Compound; Space group; Case; lab value; Method; Remark; Result
Al2GaN7Sc4; Cm; neutral vacancy on the nitrogen sublattice (V_N) (site 3 of 7), supercell size: 28 atoms; -; HSE06 hybrid DFT; -; "calculated largest eigenvalue gap in the neighborhood of the Fermi level 0.556 eV; calculated energy of the lowest unoccupied state relative to the highest occupied state 0.000 eV"
ordered Cd0.625Zn0.375S0.375Se0.625; P3m1; sulfur-site phosphorus (P_S) (site 1 of 3), 1/9 substitution; -; r2SCAN+rVV10; -; "calculated largest eigenvalue gap in the neighborhood of the Fermi level 1.008 eV; calculated energy of the lowest unoccupied state relative to the highest occupied state 0.000 eV"
AuCdKS2; P2/c; sulfur-site arsenic (As_S), 1/12 substitution; -; HISS; -; "calculated largest eigenvalue gap in the neighborhood of the Fermi level 1.524 eV; calculated energy of the lowest unoccupied state relative to the highest occupied state 1.509 eV; cell spin magnetic moment 1 Bohr magnetons; largest atomic spin magnetic moment 0.339 Bohr magnetons"
strontium stannate; Imma; -; SrSnO3 (Pnma): band gap = 3.93 eV; DD-RSH-CAM; -; "calculated largest eigenvalue gap in the neighborhood of the Fermi level 4.894 eV; calculated energy of the lowest unoccupied state relative to the highest occupied state 4.894 eV"
CGeSiSn; I212121; -; -; HSE06 hybrid DFT; -; "calculated largest eigenvalue gap in the neighborhood of the Fermi level 0.977 eV; calculated energy of the lowest unoccupied state relative to the highest occupied state 0.977 eV"
K4Ta3NbO12; Im-3m; -; -; HSE06 hybrid DFT; -; "calculated largest eigenvalue gap in the neighborhood of the Fermi level 3.292 eV; calculated energy of the lowest unoccupied state relative to the highest occupied state 3.292 eV"
B2Ba2ClO6Y; P21/m; yttrium-site lutetium (Lu_Y), 1/4 substitution; -; mBEEF; -; "calculated largest eigenvalue gap in the neighborhood of the Fermi level 5.047 eV; calculated energy of the lowest unoccupied state relative to the highest occupied state 5.047 eV"
BVO; Pnna; vanadium-site molybdenum (Mo_V), 1/8 substitution; -; r2SCAN meta-GGA; -; "calculated largest eigenvalue gap in the neighborhood of the Fermi level 2.085 eV; calculated energy of the lowest unoccupied state relative to the highest occupied state 0.219 eV"
AlCa2GeP; P21/m; -; -; HSE06 hybrid DFT; -; "calculated largest eigenvalue gap in the neighborhood of the Fermi level 0.521 eV; calculated energy of the lowest unoccupied state relative to the highest occupied state 0.521 eV"
PtS8Sn3; R-3m; neutral platinum-on-sulfur antisite defect (Pt_S) (next to 3 Sn), supercell size: 24 atoms; -; r2SCAN50; -; "calculated largest eigenvalue gap in the neighborhood of the Fermi level 3.390 eV; calculated energy of the lowest unoccupied state relative to the highest occupied state 3.390 eV"
BiRhS; P213; -; -; evGW0@PBEsol; -; "calculated largest eigenvalue gap in the neighborhood of the Fermi level 0.887 eV; calculated energy of the lowest unoccupied state relative to the highest occupied state 0.887 eV"
AsIn3PSb; P-4m2; neutral phosphorus-on-arsenic antisite defect (P_As), supercell size: 24 atoms; -; HSE06 hybrid DFT; -; "calculated largest eigenvalue gap in the neighborhood of the Fermi level 0.350 eV; calculated energy of the lowest unoccupied state relative to the highest occupied state 0.350 eV"
Al2Ga3InN6; P31m; nitrogen-site oxygen (O_N) (next to 1 Al and 3 Ga), 1/18 substitution; -; HSE06 hybrid DFT; -; "calculated largest eigenvalue gap in the neighborhood of the Fermi level 2.950 eV; calculated energy of the lowest unoccupied state relative to the highest occupied state 0.000 eV"
SSeZr; P2/m; neutral vacancy on the sulfur sublattice (V_S), supercell size: 24 atoms; undoped SSeZr (alloy, P-3m1): band gap = 1.32 eV (optical absorption); DSH; -; "calculated largest eigenvalue gap in the neighborhood of the Fermi level 1.367 eV; calculated energy of the lowest unoccupied state relative to the highest occupied state 0.000 eV"
manganese(II) fluorosulfate; P-3; neutral vacancy on the sulfur sublattice (V_S), supercell size: 33 atoms; -; optPBE-vdW; doubtful; "calculated largest eigenvalue gap in the neighborhood of the Fermi level 0.576 eV; calculated energy of the lowest unoccupied state relative to the highest occupied state 0.432 eV"
ordered Mg2Sn0.5Si0.5O4; C2/m; -; -; HLE17; -; "calculated largest eigenvalue gap in the neighborhood of the Fermi level 4.091 eV; calculated energy of the lowest unoccupied state relative to the highest occupied state 4.091 eV"
clinopyroxene MgGeO3; C2/c; Sn substituting for Ge, 1 in 8; undoped MgGeO3 (Pbca): optical gap = 5.68 eV (polycrystal, 295 K, diffuse reflectance); RS-DDH; -; "calculated largest eigenvalue gap in the neighborhood of the Fermi level 5.626 eV; calculated energy of the lowest unoccupied state relative to the highest occupied state 5.626 eV"
Al5InSb6; Pm; antimony-site tin (Sn_Sb) (site 6 of 6), 1/12 substitution; -; r2SCAN meta-GGA; -; "calculated largest eigenvalue gap in the neighborhood of the Fermi level 1.118 eV; calculated energy of the lowest unoccupied state relative to the highest occupied state 0.000 eV"
zinc-blende ZnS; F-43m; zinc-site cobalt (Co_Zn), 1/27 substitution; undoped ZnS (β, F-43m): band gap = 3.6 eV (0 K); HSE06 hybrid DFT; doubtful: the step to a band edge, which was taken from another method's bands, may not hold here; "calculated largest eigenvalue gap in the neighborhood of the Fermi level 3.207 eV; calculated energy of the lowest unoccupied state relative to the highest occupied state 3.207 eV"
RbCuCl3; I4/mmm; -; -; HSE12s; doubtful: the cells may be in different spin or electronic states, so their differences needn't come from the stated change; calculated largest eigenvalue gap in the neighborhood of the Fermi level 3.730 eV
Cd9Se3Te5S; P3; far pair; -; r2SCAN meta-GGA; -; "calculated largest eigenvalue gap in the neighborhood of the Fermi level 0.791 eV; calculated energy of the lowest unoccupied state relative to the highest occupied state 0.791 eV"
chalcopyrite copper aluminum disulfide; -; -; band gap = 3.49 eV (chalcopyrite, direct); DD-RSH-CAM; -; "calculated largest eigenvalue gap in the neighborhood of the Fermi level 3.900 eV; calculated energy of the lowest unoccupied state relative to the highest occupied state 3.900 eV"
Ag3FrS2; P-3m1; neutral vacancy on the sulfur sublattice (V_S), supercell size: 36 atoms; -; RS-DDH; -; "calculated largest eigenvalue gap in the neighborhood of the Fermi level 3.308 eV; calculated energy of the lowest unoccupied state relative to the highest occupied state 3.308 eV"
ordered In0.25Ga0.75P0.5As0.5; R3m; -; -; HSE06 hybrid DFT; -; "calculated largest eigenvalue gap in the neighborhood of the Fermi level 1.018 eV; calculated energy of the lowest unoccupied state relative to the highest occupied state 1.018 eV"
chalcopyrite AgInS2; I-42d; Nb substituting for Ag, 1 in 8; undoped AgInS2 (chalcopyrite, I-42d): band gap = 1.9 eV (298 K, low-temperature form); r2SCANh; doubtful: the moment doesn't fit the electron count, so bands are partly filled on this k-mesh; "calculated largest eigenvalue gap in the neighborhood of the Fermi level 0.654 eV; calculated energy of the lowest unoccupied state relative to the highest occupied state 0.000 eV; cell spin magnetic moment 1.25 Bohr magnetons; largest atomic spin magnetic moment 1.080 Bohr magnetons"
Ag3NaSe4Zr; P-43m; neutral vacancy on the selenium sublattice (V_Se), supercell size: 36 atoms; -; HSE06 hybrid DFT; -; "calculated largest eigenvalue gap in the neighborhood of the Fermi level 2.490 eV; calculated energy of the lowest unoccupied state relative to the highest occupied state 2.490 eV"
ordered Cd0.25Hg0.25Zn0.5S; Pm; neutral zinc-on-cadmium antisite defect (Zn_Cd), supercell size: 32 atoms; -; HSE06 hybrid DFT; -; "calculated largest eigenvalue gap in the neighborhood of the Fermi level 1.863 eV; calculated energy of the lowest unoccupied state relative to the highest occupied state 1.863 eV"
KInTe2; I4/mcm; neutral K vacancy, 32-atom cell; -; HSE06 hybrid DFT; -; "calculated largest eigenvalue gap in the neighborhood of the Fermi level 1.599 eV; largest atomic spin magnetic moment 0.050 Bohr magnetons"
ordered Cs0.5Rb0.5S; Imm2; sulfur-site selenium (Se_S), Se doping level: 4.17%; -; DFT (PBEsol); -; "calculated largest eigenvalue gap in the neighborhood of the Fermi level 1.651 eV; calculated energy of the lowest unoccupied state relative to the highest occupied state 1.651 eV"
GaIn2P3; Pmm2; -; -; DD-r2SCANH; -; "calculated largest eigenvalue gap in the neighborhood of the Fermi level 1.742 eV; calculated energy of the lowest unoccupied state relative to the highest occupied state 1.742 eV"
ordered In0.5Al0.5P; I-42d; indium-site germanium (Ge_In), 1/8 substitution; In0.5Al0.5P (alloy, F-43m): smallest direct gap = 2.61 eV (film, 6e+17 carriers per cm³, p-type cladding layer in laser structure, photoreflectance); HSE06 hybrid DFT; -; "calculated largest eigenvalue gap in the neighborhood of the Fermi level 1.376 eV; calculated energy of the lowest unoccupied state relative to the highest occupied state 0.000 eV"
AsNi2O6Sc; R3; neutral vacancy on the nickel sublattice (V_Ni) (site 2 of 2), supercell size: 40 atoms; -; DD-PBE0; -; "calculated largest eigenvalue gap in the neighborhood of the Fermi level 1.332 eV; calculated energy of the lowest unoccupied state relative to the highest occupied state 0.351 eV; cell spin magnetic moment 0.000 Bohr magnetons; largest atomic spin magnetic moment 1.621 Bohr magnetons"